DFT results

At the PBE+U level, barium holmium cobalt oxide (BaHoCo4O7) (space group Cmc2_1, orthorhombic) shows a heat of formation of -2.1 eV per atom.

At the PBE level, a two-dimensional (2D) nanosheet of tin dichloride (SnCl2) (lattice parameters set to PbCl2 values) shows an electron affinity (EA) of 4.5 eV.

At the PBE level, LiCr2InF8 (space group I422) (+2.4% biaxial strain in the (001) plane, other dimensions held) shows an electron effective mass of 0.75 m_e.

According to r2SCAN, a sheet of HfPt2SSe5 (+2% uniaxial strain along a shortest lattice vector) has a calculated minimum direct band gap of 1.312 eV.

According to PBEsol, lead magnesium tin sulfide (Pb3MgSnS5) (space group I4mm, tetragonal) (lattice parameters set to Pb3CdSnS5 values) has a harmonic mean of the directional hole effective masses of 0.201 m_e.

At the PBE+D3(BJ) level, indium(II) sulfide (InS) (space group P-6m2, hexagonal) shows a density of 4.659 g/cm3, an average distance from each atom to its closest neighbor of 2.533 Å, an a-axis lattice constant of 3.880 Å, a cell parameter along the c axis of 16.07 Å and a ⟨dNN⟩ (S site, 3-fold coordination) of 2.533 Å. In the lab, InS (orthorhombic, Pnnm) shows a density of 5.2 g/cm³ (298 K).

According to PBE, fcc platinum monohydride has a density of states N(E) averaged over approximately EF ± 0.2 eV of 0.273 states/eV per atom and a ⟨vF⟩ of 7.084 10⁵ m/s.

At the r2SCAN level, calcium palladium arsenide (CaPd2As2) (space group I4/mmm, tetragonal) shows an average volume per atom of 19 Å³ per atom.

At the PBEsol level, intermetallic MnFeAl2 (space group P4/mmm, tetragonal) (-1.5% strain along the [100] axis, no transverse cell relaxation) shows a net magnetization of 0.6 Bohr magnetons per atom. Measurements on unstrained MnFeAl2 (alloy, Pm-3m) find a saturation moment per atom of 0.44 μB (2 K, SQUID).

According to r2SCAN, intermetallic Co2Ni (space group Cm, monoclinic) (+2% axial strain in the [001] direction) has a longest Co bond length in the first coordination shell of 2.505 Å and a ⟨ε⊥⟩ of -0.547 %.

At the r2SCAN level, cubic perovskite rubidium germanium triiodide (1.5 GPa) shows an average volume per atom of 39 Å³ per atom. In experiments on RbGeI3 (Pm-3m) at ambient pressure, the volume is 43.07 Å³/atom (diffraction).

According to optB88-vdW, HgPNI2 (space group Amm2) (at 4 GPa) has a calculated bandgap energy of 0.7 eV.

At the PBEsol level, NiSi (space group P4/mmm) shows an average volume per atom of 11 Å³ per atom. When NiSi (Pnma) is measured, the volume is 12.10 Å³/atom (diffraction).

According to rev-vdW-DF2, GeSb2Se4 (space group R-3m, rhombohedral) has a heat of formation of -0.1 eV per atom.

At the PBE+D3(BJ) level, Ga4TeSeS2 (space group P3m1, trigonal) shows a heat of formation of -0.5 eV per atom.

According to LDA, PbGeO2 (space group Cm, monoclinic) (remark: doubtful) has a harmonic mean of the directional hole effective masses of 2.114 m_e.